tetragonal diiron boride [I4/mcm, No. 140], at 16 GPa
functional: r2SCAN
magnetization M: 1.48 Bohr magnetons per atom
measured: Fe2B (I4/mcm) at ambient pressure: saturation moment per atom 1.27 μB (extrapolated to 0 K)

Co₄ScMg [F4̄3m, No. 216]
functional: OFR2
magnetization M: 0.79 Bohr magnetons per atom

Sr2LaFeO6 [Fm-3m]
functional: r2SCAN
remark: not the ground state
magnetization M: 0.30 Bohr magnetons per atom

β-MnNi, +4.5% uniaxial strain along [111]
functional: HISS
magnetization M: 2.50 Bohr magnetons per atom

Zn₂BeMnO₄ [I4̄2m, No. 121], -0.8% uniaxial strain along [110]
functional: r2SCAN
magnetization M: 0.62 Bohr magnetons per atom

Ga₂Co₃Sr [P6/mmm, No. 191], on the lattice of SrIr3Ga2
functional: r2SCAN
magnetization M: 0.70 Bohr magnetons per atom

Pb₉Gd₂La [P3̄m1, No. 164]
functional: HSE06
magnetization M: 1.21 Bohr magnetons per atom

ZnMnHg₂S₂Se₂ [Cm, No. 8]
functional: HSE06
remark: not the ground state
magnetization M: 0.62 Bohr magnetons per atom

Fe₂CaI₆ [C2/m, No. 12], on the lattice of PbFe2I6
functional: r2SCAN
magnetization M: 0.89 Bohr magnetons per atom

DyIrSi3 [I4mm], +2% uniaxial strain along [100], other dimensions held
functional: HSE06
magnetization M: 0.99 Bohr magnetons per atom

AlNi₅ [Cmmm, No. 65], -4.5% uniaxial strain along [001]
functional: PBEsol+SOC
magnetization M: 0.20 Bohr magnetons per atom

NiCo₂Ru₂ [P2/m, No. 10], -3% biaxial strain in the (001) plane
functional: PBEsol+SOC
magnetization M: 0.72 Bohr magnetons per atom

CsCl-type cobalt monosilicide
functional: LDA
magnetization M: 0.09 Bohr magnetons per atom

Co5Al3 [Im-3m]
functional: r2SCAN+SOC
magnetization M: 0.75 Bohr magnetons per atom

TaCo2Al2 [Fmmm]
functional: PBEsol
magnetization M: 0.54 Bohr magnetons per atom

GeCu₂O₄ [Fddd, No. 70], +2% biaxial strain in the (110) plane
functional: AM05+U
magnetization M: 0.00 Bohr magnetons per atom

FeB (iron monoboride) [Pnma, No. 62], on the lattice of VB
functional: PBEsol+SOC
magnetization M: 0.85 Bohr magnetons per atom
measured: unstrained FeB (Pnma): saturation moment per atom 0.56 μB (extrapolated to 0 K)

AlIr₂MnY [I4̄m2, No. 119]
functional: HSEsol
remark: not the ground state
magnetization M: 0.85 Bohr magnetons per atom

Fe₃Ge [Fm3̄m, No. 225], +2.4% uniaxial strain along [111]
functional: WC
magnetization M: 1.55 Bohr magnetons per atom
measured: unstrained Fe3Ge (Fm-3m): saturation moment per atom 1.323 μB (saturation magnetisation)

Au₃Co [P4/mmm, No. 123]
functional: SCAN+rVV10
remark: not the ground state
magnetization M: 0.54 Bohr magnetons per atom

Al₃RhCo₂ [P4/mmm, No. 123]
functional: PBEsol
magnetization M: 0.03 Bohr magnetons per atom

stannite MnCu₂GeSe₄
functional: PBEsol
magnetization M: 0.59 Bohr magnetons per atom

Rh₉Cr₂V [P3̄m1, No. 164]
functional: r2SCAN
magnetization M: 0.28 Bohr magnetons per atom

PtCo₃Fe₂ [P4mm, No. 99]
functional: r2SCAN+rVV10
magnetization M: 2.01 Bohr magnetons per atom

Co₂LaSiAs [I4mm, No. 107]
functional: r2SCAN+SOC
magnetization M: 0.34 Bohr magnetons per atom

L12 Ni₃Mn, -1.6% biaxial strain in the (001) plane
functional: r2SCAN+SOC
magnetization M: 1.37 Bohr magnetons per atom
measured: unstrained Ni3Mn (Cu3Au type, Pm-3m): saturation moment per atom 1.1 μB (0 K, ordered)

ZnMnNiY [R3m, No. 160]
functional: r2SCAN+SOC
magnetization M: 0.96 Bohr magnetons per atom

CoPt2Sn [P4/mmm]
functional: HSE06
remark: not the ground state; doubtful: the run may have ended in a false, metastable or unconverged electronic or spin state
magnetization M: 0.46 Bohr magnetons per atom

InCrAu₂O₄ [C2/m, No. 12]
functional: HSE06
remark: not the ground state
magnetization M: 0.00 Bohr magnetons per atom

FeCo5Al3Si3 [Imm2]
functional: TM
magnetization M: 0.21 Bohr magnetons per atom

BaMoPO6 [P312]
functional: PBEsol+U+SOC
remark: not the ground state
magnetization M: 0.11 Bohr magnetons per atom

AlZnNi [P4₂/mmc, No. 131], on the lattice of NiZnGa
functional: LDA
magnetization M: 0.00 Bohr magnetons per atom